Computed values

At the LDA level, Ni2ErAs2 [I4/mmm, #139] shows an enthalpy of formation of -0.8 eV per atom.

At the r2SCAN level, Hg4OF6 [P42/nmc, #137] shows a calculated minimum direct band gap of 0.75 eV.

At the PBEsol level, BN: monolayer hexagonal BN with 2 B removed, structure a47e07 shows an energy relative to the starting structure of 0.16 eV.

According to r2SCAN+rVV10, orthorhombic LaInO3 [Pnma] has a magnetic moment of 0.0 μB/atom.

According to r2SCAN, BaSrPdAl [P3m1] has a calculated density of 3.91 g/cm³, an energy relative to competing phases of 60 meV atom⁻¹, a cohesive energy of the solid of 3.33 eV per atom and a density of states at the Fermi level of 0.78 per eV per atom.

At the B3LYP-D3(BJ) saddle energies with OrbMol vibrations in transition-state theory level, dichloro(methyl)borane at 100 °C shows a log10 of the selectivity toward oxide of -5.30.

According to HSE06 without dispersion (on r2SCAN+D4's structures), SiS2O8 [P-3, #147] (scheme: MBD, parts: layers) has an exfoliation energy (HSE06, no vdW correction) of -5.4 meV/Å^2.

According to r2SCAN, BaLa2Se4 [I-42d] has a calculated density of 6.02 g/cm³, an energy relative to competing phases of 15 meV atom⁻¹ and a cohesive energy of the solid of 5.22 eV per atom.

According to r2SCAN, the (201) surface of ThNF [Pnma, #62] has a surface formation energy of 1.0 J/m2.

At the r2SCAN level, Cu [Fm-3m] shows an enthalpy of formation of 0.0 eV per atom.

At the r2SCAN level, a crystal of CuGaO2 with magnesium doping of 10^18 per cm³, thermally annealed at 600 °C following 910 °C growth at anion share 1 and copper share 0.5 under hydrogen at 10^0 bar (remark: hydrogen from H2 or its compound with the anion, whichever gives it the lower chemical potential; in holes, at the solubility limit) shows a log₁₀(doping limit/cm⁻³) of 21.16.

According to r2SCAN, fluorite CeO2 has a calculated density of 7.11 g/cm³, an energy relative to competing phases of -129 meV atom⁻¹ and a cohesive energy of the solid of 6.94 eV per atom. Measurements on it find a density of 7.13 g/cm³ (fluorite).

At the r2SCAN level, the (001) surface of AuAc2Si [Amm2, #38] shows a surface formation energy of 0.6 J/m2.

At the band alignment in G0W0 (on r2SCAN's bands) level, the (001) surface of TiAu2PdO6 [C2/m, #12] shows an ionization energy (G0W0) of 7.44 eV and an electron affinity χ of the lowest-energy surface from G_0W_0 of 5.14 eV.

At the r2SCAN level, Si: the Si(001) surface with 1 C and 2 O added, structure b9dd57 shows an energy relative to the starting structure of -0.44 eV.

At the r2SCAN, averaged at 300 K level, In2MgO2Cl4 [C2/m, #12] shows an average hole effective mass of 4.40 m_0.

At the r2SCAN level, EuSi2S2 [P-3m1, #164] shows a volume of 24 Å³/atom.

According to r2SCAN, interstitial H in Rh6BeSn5B [P-62m] has a binding energy of an extra hydrogen atom to the host lattice of -0.53 eV, a relaxation volume of one H interstitial of 6.0 Å3 and a change in total cell magnetisation on addition of one hydrogen atom of 0.00 μB.

According to r2SCAN+D4, BiAsO4 [I41/a] has a calculated density of 7.67 g/cm³ and an energy relative to competing phases of -144 meV atom⁻¹. Experimentally, BiAsO4 (I41/a) has a density of 7.64 g/cm³ (tetrarooseveltite, scheelite type, from X-ray cell).

According to PBE, Ga4YBa [P6/mmm, #191] has a magnetic moment of 0.0 μB/atom.

At the r2SCAN level, BaSeS [Cc] shows a calculated minimum direct band gap of 1.53 eV.

At the r2SCAN level, Zr3N4 [C2/m, #12] shows a volume of 14 Å³/atom. As measured, Zr3N4 (I-43d) has a volume of 10.94 Å³/atom (diffraction).

At the r2SCAN level, Mg4PrLa [P4/nmm, #129] (remark: 4f moments left out) shows a magnetic moment of 0.0 μB/atom.

According to r2SCAN, AgBaNa2H5 [I4/mcm, #140] has an enthalpy of formation of -0.3 eV per atom.

According to r2SCAN, the (001) surface of PdTa2 [P4/nmm, #129] has an E_vac − EF of 4.4 eV.

According to PBE, Ga4AuPd3 [R3, #146] has a calculated density of 10.47 g/cm³, an energy relative to competing phases of 13 meV atom⁻¹, a cohesive energy of the solid of 3.62 eV per atom and a density of states at the Fermi level of 0.19 per eV per atom.

According to HSE06, Ba2ThZrO6 [Fm-3m] has a calculated band-gap energy of 5.2 eV.

According to r2SCAN+rVV10, SnGeO4 [P21/c, #14] has a magnetic moment of 0.0 μB/atom.

At the r2SCAN+rVV10 level, Tl2TeI4 [I4/mmm, #139] shows a calculated density of 6.02 g/cm³, an energy relative to competing phases of 44 meV atom⁻¹ and a cohesive energy of the solid of 2.30 eV per atom.

According to r2SCAN, ScOs4Al8 [I4/mmm] (remark: the magnetic order is undecided) has a magnetic moment of 0.0 μB/atom.

At the HSE06 level, RhAu3Cl6 [R-3, #148] shows a calculated minimum direct band gap of 2.21 eV.

At the r2SCAN level, SnSe doped to 10^19.9 cm⁻³ with sodium and grown at 700 °C with the anion chemical potential a fraction 1 of the way from the anion-poor to the anion-rich limit shows a log₁₀ of the free-hole density nh in cm⁻³ of 20.43, an acceptor ionisation energy of 0.00104 eV and a supersaturation Δμ of -0.245 eV.